| formula | space group | case | functional | remark | result | experiment |
|---|---|---|---|---|---|---|
| Y3MnNi5 | R-3 | - | GGA-PBE | - | a-axis length 7.833 Å; lattice constant c 17.09 Å | - |
| Bi<sub>2</sub>PbSe<sub>4</sub> | - | sheet | GGA-PBEsol | - | electron affinity (EA) 5.10 eV | - |
| CN<sub>2</sub>Nb<sub>2</sub>Ta | C2/m, monoclinic | - | GGA-PBEsol | doubtful: it includes the strain energy of another functional's geometry | formation energy per atom -1.01 eV/atom | - |
| Li<sub>2</sub>MgS<sub>4</sub>Si | Pmn2<sub>1</sub>, orthorhombic | - | GGA-PBE | - | Debye temperature from elastic constants 369.5 K | - |
| AgIn<sub>3</sub>Ni | P3m1, trigonal | (10-10) biaxial strain, ε = -0.5% | GGA-PBE | - | mean density of states in a window of roughly ±0.2 eV centred on E<sub>F</sub> 0.280 states/eV per atom; E<sub>strained</sub> − E<sub>unstrained</sub> 0.366 meV per atom; avg. in-plane stress (+ = tension) -0.571 GPa | - |
| ordered InP<sub>0.5</sub>As<sub>0.5</sub> | P-4m2, tetragonal | under 2 GPa | SevenNet-l3i5 (machine-learned potential) | without LO-TO splitting | highest-frequency Γ mode without LO–TO splitting 320 cm^-1 | - |
| Al<sub>6</sub>AsP<sub>5</sub> | P-4m2, tetragonal | under 2 GPa | PBE0@PBE | - | theoretical electronic band gap 2.71 eV | - |
| cubic BN | - | (001) biaxial strain, ε = -2.4% | r²SCAN | - | volume 5.7 Å³/atom | unstrained BN (F-43m): volume 5.91 Å³/atom (diffraction) |
| AgZr | R-3m, rhombohedral | - | PET-OMat-S (machine-learned potential) | - | Debye temperature from elastic constants 182.2 K | - |
| PtS<sub>4</sub>Zr | C2/m, monoclinic | uniaxial strain ε = -0.8% along [001] | SCAN | - | CBM effective mass 0.41 m₀ | - |
| AlLaO<sub>6</sub>SnTi | F-43m, cubic | uniaxial strain ε = -1.2% along [001] | GGA-PBEsol | doubtful | hole effective mass m<sub>h</sub>* harmonically averaged over directions 0.602 m₀ | - |
| HfSi<sub>6</sub>Ta<sub>2</sub> | C222, orthorhombic | - | PET-OMat-S (machine-learned potential) | - | volume 15.2 Å³/atom | - |